First-principles data

GeSe2 [P-3m1, no. 164], two-dimensional crystal, 4-layer stack by DFT-r2SCAN → density of states within about 0.2 eV of the Fermi level 0.163 states/eV per atom
rhombohedral CrBr3 by r²SCAN+rVV10 → largest spin moment on one atom 3.044 μB; vs measured: ordered moment = 2.83 μB (rhombohedral BiI3 type, for Cr, polarized neutron diffraction)